Simulation summary

Within r²SCAN+rVV10, orthorhombic Ho4AlSe2 (space group Cmcm) is found to have a cell volume per atom of 25 Å^3/atom. Within r²SCAN+rVV10, tetragonal ordered InSb0.5As0.5 (space group P-4m2) is found to have a cell volume per atom of 31 Å^3/atom. tetragonal RbInTe2 (space group I4/mcm) was studied in r²SCAN+rVV10, where its cell volume per atom equals 36 Å^3/atom. tetragonal TaMn2Pt9 (space group P4/mmm) was studied in r2SCAN meta-GGA, where its cell volume per atom equals 15 Å^3/atom. CdIn2GeN4 (space group I-42m) was studied in r2SCAN meta-GGA, where its cell volume per atom equals 14 Å^3/atom. Within r²SCANh, PbTiO4 (space group I41md) is found to have a cell volume per atom of 12 Å^3/atom. tetragonal VTcGa (space group I4mm) was studied in r2SCAN meta-GGA, where its cell volume per atom equals 14 Å^3/atom. Th4BS3 (space group Cmmm) was studied in r2SCAN meta-GGA, where its cell volume per atom equals 23 Å^3/atom. Experiment gives Bi2WO6 (Pca21) a volume of 13.53 Å³/atom (296 K, diffraction). Within r²SCAN+U, orthorhombic Bi2WO6 (space group Cmce) is found to have a cell volume per atom of 13 Å^3/atom. tetragonal Pd5InAs (space group P4/mmm) was studied in r²SCAN+rVV10, where its cell volume per atom equals 16 Å^3/atom. Within r2SCAN meta-GGA, orthorhombic SrAu2Cd5 (space group Immm) is found to have a cell volume per atom of 24 Å^3/atom. Within r2SCAN meta-GGA, hexagonal Ti2InN (space group P63/mmc) (spin-paired calculation) is found to have a cell volume per atom of 14 Å^3/atom. Within r2SCAN meta-GGA, monoclinic BaInF5 (space group C2/c) is found to have a cell volume per atom of 14 Å^3/atom. NiVO4 (space group C2/m) was studied in HSE06 hybrid DFT, where its cell volume per atom equals 11 Å^3/atom. Within r2SCAN meta-GGA, orthorhombic Sc3Mn4Ge4 (space group Immm) is found to have a cell volume per atom of 17 Å^3/atom. Within r2SCAN meta-GGA, orthorhombic Sr2PtAgSn2 (space group Pmc21) is found to have a cell volume per atom of 26 Å^3/atom. antiperovskite Nd3SnN was studied in r2SCAN meta-GGA, where its cell volume per atom equals 25 Å^3/atom. cubic Cs2MoI6 (space group Fm-3m) was studied in r²SCAN+rVV10, where its cell volume per atom equals 41 Å^3/atom. rhombohedral Fe4Ni (space group R-3m) was studied in r2SCAN meta-GGA, where its cell volume per atom equals 12 Å^3/atom. hexagonal V5Ge3B (space group P63/mcm) (spin-paired calculation) was studied in r2SCAN meta-GGA, where its cell volume per atom equals 13 Å^3/atom. Y3RuO6 (space group R-3) was studied in r2SCAN meta-GGA, where its cell volume per atom equals 13 Å^3/atom. orthorhombic YIrSn (space group Pnma) was studied in r2SCAN meta-GGA, where its cell volume per atom equals 21 Å^3/atom. tetragonal Cu2FeI4 (space group I-42m) was studied in r²SCAN+U, where its cell volume per atom equals 32 Å^3/atom. When Pb3O4 (P42/mbc) is measured, the volume is 18.20 Å³/atom (293 K, diffraction). Within r2SCAN meta-GGA, orthorhombic Pb3O4 (space group Pbam) is found to have a cell volume per atom of 17 Å^3/atom. Within r²SCAN+U+rVV10, monoclinic Al2VO5 (space group C2/c) is found to have a cell volume per atom of 9 Å^3/atom. Y4Zr3O12 (space group P1) (no spin) was studied in r2SCAN meta-GGA, where its cell volume per atom equals 13 Å^3/atom. Within r²SCAN+U, monoclinic LiCr2Mo3O12 (space group P21/c) is found to have a cell volume per atom of 15 Å^3/atom. Experimentally, LiNbO2 (P63/mmc) has a volume of 9.66 Å³/atom (diffraction). hexagonal LiNbO2 (space group P63/mmc) was studied in r²SCAN+rVV10, where its cell volume per atom equals 9 Å^3/atom. cubic Gd4CoCd (space group F-43m) was studied in r2SCAN meta-GGA, where its cell volume per atom equals 26 Å^3/atom. Within HSE06 hybrid DFT, monoclinic AgVCl5 (space group C2/c) is found to have a cell volume per atom of 40 Å^3/atom. monoclinic SiICl2 (space group P21/c) was studied in rev-vdW-DF2, where its cell volume per atom equals 34 Å^3/atom. In experiments on K4OBr2 (I4/mmm), the volume is 31.25 Å³/atom (diffraction). Within r²SCAN+rVV10, anti-K2NiF4-type K4OBr2 is found to have a cell volume per atom of 30 Å^3/atom.